Simulation summary

## α-Ta$_2$C
r2SCANh results
a: 3.109 Å
lattice parameter c: 4.925 Å
measured: a = 3.105, c = 4.944 Å (hcp)

## Sc$_5$Sn$_3$ (space group P6$_3$/mcm)
vdW-DF-cx results
a: 8.360 Å
lattice parameter c: 6.015 Å
measured: a = 8.35, c = 6.055 Å (diffraction)